Crystal, Space group, System, Method, Calculated width of the largest electronic gap close to EF [eV], Calculated electronic gap between occupied and empty levels [eV], lab value
PbSiCTe, -, nanosheet, DFT-HSE06, 1.234, 1.234, -
orthorhombic hafnium dioxide (HfO2), Pca21, -, GW (G0W0@PBE), 5.881, 5.881, HfO2 (phase not stated): band gap = 5.68 eV (approximate value)
monoclinic MoSSe, Cm, "I at the S position (IS) (site 4 of 4), 1 in 8", PBE+D3(BJ), 0.436, 0.000, "MoSSe (P3m1): optical gap = 1.78 eV (film, 1 layer, 0 K, photoluminescence of the neutral exciton)"
monoclinic Na2Zn2O3, P21/c, "neutral O-site vacancy (VO) (3-fold site), 28-atom cell", DFT-PBEsol, 1.614, 1.614, -